Simulation summary

According to HSEsol, triclinic cadmium indium tin sulfide CdIn32Sn8S31 (P1) has an average volume per atom of 26.2 Å^3/atom.
At the HSE06 level, hexagonal ordered Ge0.125Si0.875 (P63mc) shows an average volume per atom of 20.4 Å^3/atom.
According to r2SCAN, tetragonal terbium nickel rhodium arsenide TbNiRhAs2 (P4/nmm) has an average volume per atom of 16.6 Å^3/atom.
According to r2SCAN, Li2ScSiN3 (C2/m) (no spin) has an average volume per atom of 10.1 Å^3/atom.
At the r2SCAN+rVV10 level, triclinic Al4Tl8Si2Te3Se11 (P1) shows an average volume per atom of 28.0 Å^3/atom.
Measurements on SrCu2GeS4 (P32) find a volume of 20.81 Å³/atom (diffraction). At the HSE06 level, SrCu2GeS4 (P3121) shows an average volume per atom of 21.0 Å^3/atom.
At the r2SCAN+rVV10 level, tetragonal La4Sb2O (I4/mmm) shows an average volume per atom of 28.8 Å^3/atom.
At the r2SCAN+rVV10 level, rhombohedral tin sulfide SnS2 (R-3m) shows an average volume per atom of 23.1 Å^3/atom.
At the r2SCAN level, orthorhombic Ti3CO2 (Fddd) shows an average volume per atom of 9.9 Å^3/atom.
According to r2SCAN, orthorhombic praseodymium platinum sulfide Pr2PtS5 (Pbam) has an average volume per atom of 21.3 Å^3/atom.
According to r2SCAN, tetragonal Ti-Cu-Hg-Zn compound Ti3Cu2Hg2Zn2 (I4/mmm) has an average volume per atom of 16.2 Å^3/atom.
At the r2SCAN+U level, triclinic Mo3Cs8AsO16 (P-1) (non-spin-polarized) shows an average volume per atom of 23.2 Å^3/atom.